LDA gives Y2Co5P2 (P4/mmm) a net spin moment of 0.04 μB per atom.
PBEsol gives TaNb5As6 (Amm2) a V/N of 17.1 Å^3/atom.
SOGGA gives rhombohedral CoPt4 (R-3m, no. 166) (spins parallel) a net spin moment of 0.53 μB per atom.
PBEsol gives B1 CdS a crystal density of 6.075 g/cm^3, a nearest-neighbor distance averaged over all atoms of 2.703 Å, a unit cell dimension a of 5.406 Å and a minimum distance from Cd to any other atom of 2.703 Å. As measured, it has a = 5.464 Å (powder). As measured, CdS (hexagonal, P63mc) has a density of 4.824 g/cm³ (single crystal, 298 K).
r2SCAN gives triclinic MgLiCuGeSTe3 (P1, no. 1) a V/N of 26.8 Å^3/atom.
r2SCAN predicts that trigonal RbPtO6I (P-31c, no. 163) has a V/N of 16.6 Å^3/atom.
r²SCAN+D3(BJ) predicts that triclinic C12H12N2Te2 (P-1, no. 2) (+3% uniaxial strain along [001], other dimensions held) has a nearest-neighbor distance averaged over all atoms of 1.218 Å, a minimum first-shell distance around N of 1.333 Å and a longest N–neighbour distance in the first coordination sphere of 1.339 Å.
WC predicts that cubic Mn2FeSi (F-43m, no. 216) (remark: doubtful) has an electronic DOS in a window of about ±0.2 eV centered on the Fermi energy of 0.386 states/eV per atom, a mean Fermi velocity ⟨v_F⟩ of 1.568 10⁵ m/s, a spin polarization ratio near the Fermi energy of 61.38 % and a maximum spin magnetic moment on a single atom of 2.203 μB.